DFT results

Calculations on orthorhombic HfCoP (Pnma, orthorhombic) with DFT-r2SCAN yield an atomic volume of 13.4 Å3/atom.
With DFT-HSE06, we obtain for Li3Bi5(PO4)6 (R3) an atomic volume of 13.6 Å3/atom.
Calculations on BiAsSe3 (R3m) with rev-vdW-DF2 yield an atomic volume of 25.9 Å3/atom.
With r2SCAN+rVV10, we obtain for huanghoite-(Ce) (BaCe(CO3)2F) an atomic volume of 12.7 Å3/atom. Measurements on it find a volume of 12.98 Å³/atom (diffraction).